DFT results

Calculations on hexagonal CrRhAs [#189] (parallel spins) with PBEsol yield a computed electronic band gap of 0.00 eV. Experiment gives CrRhAs (P-62m) a band gap of 0 eV (a metal, no gap).
With mBEEF, we obtain for rhombohedral RbBaCl3 [#148] an electron band mass of 0.53 m₀.
With r²SCAN+rVV10, we obtain for triclinic PtSCl2 [#2] (+1.2% biaxial strain parallel to (100)) a distance from Cl to its farthest first-shell neighbor of 2.389 angstrom and a perpendicular strain ε_⊥ along the (100) normal of -1.414 %.
With DD-RSH-CAM, we obtain for Mg2RuH6 [Fm-3m] (at 6 GPa) (remark: doubtful: the step to a band edge, which was taken from another method's bands, may not hold here) a computed minimum direct energy gap of 5.402 eV.
With HSE06, we obtain for hexagonal UHg2 [#191] (remark: doubtful) a lowest zone-centre optic mode frequency (negative when imaginary) of 50.85 cm⁻¹.
Calculations on rhombohedral Fr2Pt2Br3Cl3 [#166] with PBEsol yield a mean atomic volume of 26.6 Å3/atom.
Calculations on SrPdFeP2 [F222] with PET-OMat-S (machine-learned potential) yield a K_0 of 58 GPa.
With M11, we obtain for monoclinic PbSnMgTe3 [#15] (ordering with C2 symmetry, 71% of pairs unlike) (remark: doubtful: a label or description may not fit the structure that was computed) a median of the optical transition energies of 6.795 eV.
Calculations on cubic Ni7Ge [#225] with SevenNet-l3i5 (machine-learned potential) yield a mean atomic volume of 11.1 Å3/atom.
Calculations on In5Ga3Te4Se4 [P3m1] (-1% biaxial strain in the (0001) plane) with HSE06+D3 yield a computed electronic band gap of 0.91 eV.
With HSE06, we obtain for trigonal Li14Mn2O9 [#147] (+2% biaxial strain parallel to (0001)) a mean atomic volume of 9.5 Å3/atom.
Calculations on monoclinic Tl2PbBr4 [#12] (uniaxially strained by -3.6% along [100]) with mBEEF yield a hole effective mass m_h* harmonically averaged over directions of 0.558 m₀.
With r²SCAN+D3(BJ), we obtain for WV3S4Te4 [P-6m2] a net spin moment of 0.27 Bohr magnetons per atom.
With r2SCAN, we obtain for orthorhombic ZrNiSi3 [#65] a mean atomic volume of 14.9 Å3/atom.
With HSE06+D3, we obtain for monoclinic AlGa3Te3Se [#8] a min. Ga–1NN distance of 2.442 angstrom and a distance from Ga to its farthest first-shell neighbor of 2.646 angstrom.
Calculations on triclinic C12H18Cd2Cl4N6Te2 [#2] with r²SCAN+D3(BJ) yield a formation enthalpy of -0.24 eV atom⁻¹.
Calculations on Fe3Sn2 [R-3m] (-1.5% biaxial strain in the (0001) plane) with PBEsol yield a perpendicular strain ε_⊥ along the (0001) normal of 0.855 %.
With HSE06, we obtain for ZnAl2SnO6 [R3] a computed minimum direct energy gap of 4.627 eV and a median of the optical transition energies of 12.98 eV.
Calculations on orthorhombic TiPtSi2 [#47] (uniaxially strained by -1% along [010]) with r2SCAN yield a distance from Ti to its farthest first-shell neighbor of 2.841 angstrom and a ⟨ε_⊥⟩ of 0.541 %.
Calculations on orthorhombic ordered RhAl1.5In1.5 [#26] (under 4 GPa) with PBEsol yield an electronic DOS in a window of about ±0.4 eV centered on the Fermi energy of 0.355 states/eV per atom.
Calculations on cubic WCd12 [#204] with MACE-MPA-0 (machine-learned potential) yield a lowest zone-centre optic mode frequency (negative when imaginary) of 35.91 cm⁻¹.
With HSE12, we obtain for Hf2PtSe4Te2 [Cm] a computed electronic band gap of 1.01 eV.
With HSEsol, we obtain for Hg2CdTe3 [I4/mmm] (on the lattice of Hg2ZnTe3) an electronic DOS in a window of about ±0.2 eV centered on the Fermi energy of 0.360 states/eV per atom.
Calculations on rhombohedral RaNiCl6 [#166] (lattice fixed to that of RaPdCl6) with PBEsol yield a Voigt–Reuss–Hill shear modulus of 4.21 GPa, a modulus of elasticity (Hill average) of 11.61 GPa, a C11 of 17.76 GPa, a C12 of 10.33 GPa, a C13 of 11.72 GPa and a C33 of 59.51 GPa.
Calculations on cubic TiIrCu4 [#216] (+2.4% biaxial strain parallel to (001)) with r2SCAN yield a mean atomic volume of 12.8 Å3/atom.
Calculations on orthorhombic YCl3 [#59] with LDA yield an onset energy of strong light absorption (abs. coeff. 10/μm) of 4.086 eV, an optical reflectivity at a wavelength of 589 nm of 10.80 %, a real part of the complex refractive index at 589 nm of 1.979, an extinction coefficient at 589 nm of 0.000, a real part of the complex refractive index at 193 nm of 2.596 and an extinction coefficient at 193 nm of 0.731.
With PBEsol+DMFT, we obtain for AuCuBr6 [P3] a maximum dynamically screened moment of a d shell in the paramagnetic state of 0.010 μB and a max. d-shell μ_inst of 0.250 μB.
Calculations on tetragonal AgFeP [#129] (under 1.5 GPa) with OFR2 yield an electronic DOS in a window of about ±0.2 eV centered on the Fermi energy of 0.290 states/eV per atom.
With HSE06, we obtain for orthorhombic Ta3BC3 [#44] a mean atomic volume of 10.4 Å3/atom.
Calculations on Na2TaVS4 [P-6] with AM05 (remark: doubtful: it includes the strain energy of another functional's geometry) yield a relative energy vs. P-6m2 ordering of -2.905 meV/atom.
With PBEsol+SOC, we obtain for YSe [Pm-3m] an electronic DOS in a window of about ±0.2 eV centered on the Fermi energy of 0.922 states/eV per atom.
Calculations on Pd2Au3AgIn3 [P-62m] (at 10 GPa) with PBEsol yield an electronic DOS in a window of about ±0.2 eV centered on the Fermi energy of 0.296 states/eV per atom.